First-principles data

formula & space group & system & measured & theory & volume [Å³/atom] \\
\hline
CdZnS2 & P3m1 & +2.4% biaxial strain in the (10-10) plane & - & r²SCAN & 23 \\
Zr2HfN3 & Cmcm & - & - & PET-OMat-S (machine-learned potential) & 12 \\
Sn2Ge3Se5 & C2/m & -1% biaxial strain in the (001) plane & - & PET-OMAD-S (machine-learned potential) & 23 \\
CuO & P63/mmc & at 2.5 GPa & CuO (C2/c) at ambient pressure: volume = 10.13 Å³/atom (diffraction) & MACE-MPA-0 (machine-learned potential) & 12 \\
wurtzite AlSb & P63mc & +0.8% biaxial strain in the (0001) plane & unstrained AlSb (F-43m): volume = 28.86 Å³/atom (diffraction) & CHGNet 0.3.0 (machine-learned potential) & 30 \\
ordered PtNiGe0.5Si1.5 & P4mm & +2% biaxial strain in the (001) plane & - & PET-OMat-S (machine-learned potential) & 14 \\
wurtzite zinc sulfide & P63mc & +0.75% uniaxial strain along [0001] & unstrained ZnS (P63mc): volume = 19.81 Å³/atom (diffraction) & GGA-PBEsol & 19 \\
Al3Fe2Cr & R32 & - & - & GGA-PBE & 13 \\
zinc-blende ZnTe & - & +1% biaxial strain in the (001) plane & unstrained ZnTe (F-43m): volume = 28.22 Å³/atom (diffraction) & bond-order (force field) & 28 \\
ordered Na0.5Li0.5YSe2 & Cm & - & - & GGA-PBEsol & 23 \\
SiGeO4 & Cmmm & - & - & r²SCAN & 9 \\
Ge2SiC & P3m1 & at 1 GPa & - & rev-vdW-DF2 & 16 \\
AlTi4N3 MAX phase & - & -1.5% uniaxial strain along [0001] & unstrained AlTi4N3 (P63/mmc): volume = 11.33 Å³/atom (diffraction) & GGA-PBEsol & 11 \\
ordered AlTe0.5Se0.25S0.25 & P3m1 & - & - & PET-MAD-S 1.6+D3(BJ) (machine-learned potential) & 27 \\
NiPdPtFe & Pmmm & -1.2% biaxial strain in the (001) plane & - & EAM (force field) & 13 \\
ordered Sn0.5Si0.5O2 & P21 & - & - & SevenNet-0 (machine-learned potential) & 19 \\